formula  symmetry  system  functional  remark  result  experiment
cubic Ba4Al6O12Se  I-43m  -  DFT-r2SCAN  -  Poisson's ratio (Hill) 0.301; polycrystalline longitudinal sound velocity 6.185 km/s; transverse elastic wave velocity in the polycrystal 3.297 km/s; Debye temperature derived from elastic moduli 411.7 K  -
tetragonal Ca2Ag8BiSb  P-4m2  +2.25% shear strain between [100] and [001]  DFT-r2SCAN  -  average nearest-neighbor distance ⟨dNN⟩ 2.953 Å; shortest Bi–neighbor distance in the first coordination shell 3.290 Å; longest Bi–neighbour distance in the first coordination sphere 3.516 Å  -
TlBiSTe  R3m  -  WC  -  calculated energy band gap 0.23 eV  -
Ba2Ir2Al7Tl  P2/m  -  DFT-HSE06  -  formation enthalpy -0.50 eV/atom  -
hexagonal Xe  P6_3/mmc  at 1.5 GPa  HSE06+BSE  -  binding energy of the first direct exciton 0.832 eV; photon energy of the first optically allowed exciton resonance 6.656 eV; 589 nm refractive index with excitonic contributions included 1.758  Xe (fcc, Fm-3m) at ambient pressure: exciton binding energy = 1.02 eV (Wannier series Rydberg from n>1 states; n=1 exciton deviates, exciton series spectra); Xe (solid, Fm-3m) at ambient pressure: refractive index = 1.49 (at 488 nm, 60 K)
tetragonal Cs2Ba2PAs  P4mm  -  DFT-PBEsol  without LO-TO splitting  highest phonon wavenumber at q = 0 (without LO–TO splitting) 183 cm^-1  -
orthorhombic SrGeSe2  Pmc2_1  -  PET-OMat-S (machine-learned potential)  -  bulk modulus 34 GPa  -
orthorhombic Hf3TiO8  Pmmm  at 4.5 GPa  PET-OMAD-S (machine-learned potential)  -  V/N 10.1 A^3/atom  -
SbSeCl  Cm  -  PET-OMAD-S+D3(BJ) (machine-learned potential)  -  ΔE vs. P21/m order -1.025 meV/atom  -
BaSrZrTiO6  F-43m  +4.5% uniaxial strain along [001]  DFT-r2SCAN  doubtful  orientationally averaged effective hole mass (harmonic average) 1.297 m_0  -
FrRbK2Cl4  P2/m  -  DFT-PBEsol  -  lowest optical-branch frequency at the BZ center (negative for an imaginary mode) 37.15 cm^-1; mean clamped-ion dielectric constant 2.473; optical absorption threshold at 10 per micron 5.729 eV; reflectivity R(λ = 589 nm) 6.510 %; optical constant n at 589 nm 1.685; absorption index k at 589 nm 0.000  -
Ti2HfS4Se2  Cm  -  rev-vdW-DF2  -  V/N 20.8 A^3/atom  -
B20 MnGe  -  -  DFT (LDA)  -  magnetic moment per atom 0.86 Bohr magnetons per atom  saturation moment per atom = 1 μB (cubic B20 (FeSi type), ceramic, high-field magnetisation)
tetragonal Cr6AlSi  P4/mmm  -  DFT (LDA)  doubtful  magnetic moment per atom 0.58 Bohr magnetons per atom  -
tetragonal Mg4ZrAg5  P4/mmm  -  SevenNet-0 (machine-learned potential)  -  V/N 19.0 A^3/atom  -
monoclinic ScTaS4  P2/m  +2.4% biaxial strain in the (100) plane, other dimensions held  HISS+SOC  -  calculated Eg^dir 1.387 eV  -
monoclinic VI3  C2/m  -  PBEsol+DMFT  -  largest screened d-shell local moment in the paramagnetic phase 2.167 μ_B; maximum instantaneous local moment of a d shell 2.444 μ_B  -
MoFe5  P-62m  -  TM  doubtful  DOS within ~0.2 eV of EF 0.892 states/eV per atom; spin polarization near the Fermi level -35.96 %; max. atomic spin moment ms 1.522 μ_B  -
trigonal InAl3B2N6  P3m1  at 10 GPa  DFT-PBEsol  -  average electron effective mass 0.77 m_0  -
Ge7S2SeTe4  R3m  -0.8% biaxial strain in the (0001) plane  OFR2  -  calculated Eg^dir 0.644 eV  -
rhombohedral In2Li2SrP2  R-3m  -  DFT-r2SCAN  -  formation enthalpy -0.60 eV/atom  -
orthorhombic U  -  -  DFT-PBEsol  -  DOS within ~0.2 eV of EF 2.056 states/eV per atom; avg. Fermi velocity vF 2.871 10⁵ m/s; Voigt–Reuss–Hill shear modulus 127.2 GPa; Young's modulus E in the Hill approximation 305.6 GPa; Poisson's ratio (Hill) 0.202; polycrystalline longitudinal sound velocity 4.052 km/s  shear modulus = 85 GPa, Young's modulus = 205 GPa (polycrystal, 298 K, as cast), Poisson's ratio = 0.21 (298 K, cast), longitudinal speed of sound = 3370 m/s (α)
trigonal FrKNaSb  P-3m1  -  BLYP+SOC  -  calculated energy band gap 0.17 eV  -
TiNbCu4Al2  P4/mmm  +2% biaxial strain in the (001) plane  DFT-r2SCAN  -  unit-cell parameter a 2.899 Å; c-axis lattice parameter 26.36 Å; volumetric mass density 6.726 g/cc; average nearest-neighbor distance ⟨dNN⟩ 2.581 Å; shortest Ti–neighbor distance in the first coordination shell 2.706 Å; longest Ti–neighbour distance in the first coordination sphere 2.899 Å  -